| Crystal | Space group | System | experiment | Method | Result |
|---|---|---|---|---|---|
| Ag1 Al1 Co2 | No. 187 | - | - | GGA-PBE | unit-cell edge length a 2.713 angstrom; lattice constant c 8.377 angstrom; ρ 7.856 g/cm³; average nearest-neighbour interatomic distance 2.527 angstrom |
| Mo2 S7 Se1 W2 | No. 8 | - | - | PBE+D3(BJ) | unit-cell edge length a 24.99 angstrom; unit-cell parameter b 3.168 angstrom; lattice constant c 5.482 angstrom; ρ 6.768 g/cm³; average nearest-neighbour interatomic distance 2.411 angstrom; angle between the a and c axes of the conventional cell 102.6 ° |
| Mo3 S5 Ta1 Te3 | No. 6 | -1.2% equibiaxial strain in (001) | - | PBE+D3(BJ) | unit-cell edge length a 5.665 angstrom; unit-cell parameter b 3.176 angstrom; lattice constant c 13.11 angstrom; ρ 7.124 g/cm³; average nearest-neighbour interatomic distance 2.488 angstrom; min. Ta–1NN distance 2.393 angstrom |
| hexagonal Ni3N | - | - | a = 4.594, c = 4.325 Å (powder X-ray diffraction); Ni3N (hexagonal, P6322): density = 7.66 g/cm³ | GGA-PBEsol | unit-cell edge length a 4.549 angstrom; lattice constant c 4.242 angstrom; ρ 8.303 g/cm³; average nearest-neighbour interatomic distance 1.859 angstrom |